DFT results

crystal; symmetry; case; theory; result; expt.
monoclinic NaNi2O4; C2/m, no. 12; spin-unpolarized; DFT-r2SCAN; formation energy -1.2 eV/atom; -
orthorhombic rubidium auride; Cmcm, no. 63; -; DFT-r2SCAN; volume per atom 36 A^3/atom; RbAu (Pm-3m): volume = 34.64 Å³/atom (diffraction)
Hf7O11N2; P1; -; r2SCAN+rVV10; magnetization M 0.0 μB/atom; -
monoclinic lead lutetium tantalate; C2/c, no. 15; -; DFT-r2SCAN; formation energy -2.6 eV/atom; -
Zr3N4; P63/m; -; DFT-PBE; volume per atom 17 A^3/atom; Zr3N4 (I-43d): volume = 10.94 Å³/atom (diffraction)
UMoIr6; P4/mmm; -; DFT-r2SCAN; volume per atom 15 A^3/atom; -
tetragonal La3N6Nb2; I4/mmm, no. 139; -; DFT-PBE; "ρ 6.77 g cm⁻³; crystal binding energy relative to isolated atoms 6.63 eV/atom; total DOS at the Fermi energy 0.20 per eV per atom"; -
tetragonal cesium periodate; I4_1/amd, no. 141; -; DFT-r2SCAN; volume per atom 25 A^3/atom; CsIO4 (Pnma): volume = 21.20 Å³/atom (diffraction)